Crystal  Space group  System  lab value  Method  Remark  Mean atomic volume [Å3/atom]
tetragonal PbTiO3  P4mm, #99  under biaxial strain of +1% in the (110) plane  unstrained PbTiO3 (P4mm): volume 12.67 Å³/atom (158 K, diffraction)  PET-MAD-S 1.6+D3(BJ) (machine-learned potential)  doubtful: it relaxed to a cell whose proportions differ from the given one's by over 8%  12.8